Calculated properties

formula; symmetry; case; functional; V/N [Å3/atom]; experimental value
SrSnSi2; P4/mmm, No. 123; under 0.5 GPa pressure; PBE; 22.9; -
W3MoS6Se2; Imm2; +2% biaxial strain in the (010) plane; PET-MAD-S 1.6+D3(BJ) (machine-learned potential); 19.3; -
Ba2ZrTiO6; P4/mmm, No. 123; initial space group P4/mmm; MACE-MPA-0 (machine-learned potential); 14.2; -
ZrCl4; P2/c, No. 13; -; PBE+D3(BJ); 27.6; volume 27.82 Å³/atom (diffraction)
PbTe; P63/mmc; -4.5% biaxial strain in the (0001) plane; LDA; 31.1; unstrained PbTe (Fm-3m): volume 33.36 Å³/atom (120 K, diffraction)
HfMoN2; P-6m2, No. 187; under 10 GPa pressure; r2SCAN; 10.6; -
WC-type MoP; -; under 2.5 GPa pressure; LDA; 13.8; MoP (P-6m2) at ambient pressure: volume 14.35 Å³/atom (diffraction)
SiSn; Pm, No. 6; -; GFN1-xTB (tight binding); 26.0; -
chalcopyrite ZnSiAs2; I-42d; -3% biaxial strain in the (001) plane; PBEsol; 20.7; -
LuFe6Ge3Si3; P-6m2; -; SevenNet-l3i5 (machine-learned potential); 13.2; -
TaNbC2; P-6m2, No. 187; (0001) plane strained biaxially by +0.75%; PBE; 11.8; -
CoCu3; R-3m; -1.5% biaxial strain in the (11-20) plane; vdW-DF2; 12.5; -
Nb4AsP3; Cc, No. 9; ordered Cc structure with 50% unlike-atom pairs; PET-MAD-S 1.6 (machine-learned potential); 16.4; -
ScMn3ZnO8; P63mc, No. 186; -; PBE+U; 11.1; -
TeO2; P42/mnm, No. 136; -; SevenNet-0 (machine-learned potential); 14.8; volume 14.50 Å³/atom (diffraction)
HfV2C2Si; P3m1, No. 156; -; PBE; 12.2; -